First-principles data

* rhombohedral elemental antimony (space group R-3m), -1.5% biaxial strain parallel to (10-10): r2SCAN (remark: without LO-TO splitting) highest optical phonon frequency at Γ 156 cm^-1 [measured: unstrained Sb (R-3m): highest zone-centre phonon 150.8 cm⁻¹ (single crystal, 290 K, femtosecond pump-probe reflectivity)]
* Al4NP2Sb (space group P-4m2), +0.8% biaxial strain in the (110) plane: PBEsol (remark: without LO-TO splitting) highest optical phonon frequency at Γ 472 cm^-1
* SrHSCl (space group P63mc): PET-OMat-S (machine-learned potential) (remark: without LO-TO splitting) highest optical phonon frequency at Γ 2647 cm^-1
* PtPd6Au (space group Fm-3m): PBEsol (remark: without LO-TO splitting) highest optical phonon frequency at Γ 228 cm^-1
* BaCu3O4 (space group Cmmm), +3% uniaxial strain along [001]: PBEsol (remark: without LO-TO splitting) highest optical phonon frequency at Γ 555 cm^-1
* In2Pt (space group Fm-3m), +2.4% biaxial strain parallel to (111): PET-OMAD-S (machine-learned potential) (remark: without LO-TO splitting) highest optical phonon frequency at Γ 138 cm^-1
* InScSb2S6 (space group R3m): r2SCAN+rVV10 (remark: without LO-TO splitting) highest optical phonon frequency at Γ 338 cm^-1
* Nb3Si5As (space group C2): r2SCAN (remark: without LO-TO splitting) highest optical phonon frequency at Γ 397 cm^-1
* Al3CuTi (space group P3m1): EAM (force field) (remark: without LO-TO splitting) highest optical phonon frequency at Γ 282 cm^-1
* CoB (cobalt monoboride) (space group Pnma), +1.5% biaxial strain parallel to (010): MACE-MPA-0 (machine-learned potential) (remark: without LO-TO splitting) highest optical phonon frequency at Γ 687 cm^-1
* MoPt2Ni (space group P4/mmm): SevenNet-l3i5 (machine-learned potential) (remark: without LO-TO splitting) highest optical phonon frequency at Γ 227 cm^-1
* SnSrNa2Cl6 (space group R3): PET-OMAD-S (machine-learned potential) (remark: without LO-TO splitting) highest optical phonon frequency at Γ 218 cm^-1
* C2BiO3 (space group C2/m), -1.6% biaxial strain parallel to (100): r2SCAN+D3(BJ) (remark: without LO-TO splitting) highest optical phonon frequency at Γ 1825 cm^-1
* Mo2Cr3Fe (space group R-3m), -3% uniaxial strain along [11-20]: PBEsol (remark: without LO-TO splitting) highest optical phonon frequency at Γ 403 cm^-1
* AgRuTi4 (space group P4/mmm): HSE06 (remark: without LO-TO splitting) highest optical phonon frequency at Γ 350 cm^-1
* Ir3Mg (space group Imm2), -2.25% biaxial strain parallel to (001): PBEsol (remark: without LO-TO splitting) highest optical phonon frequency at Γ 377 cm^-1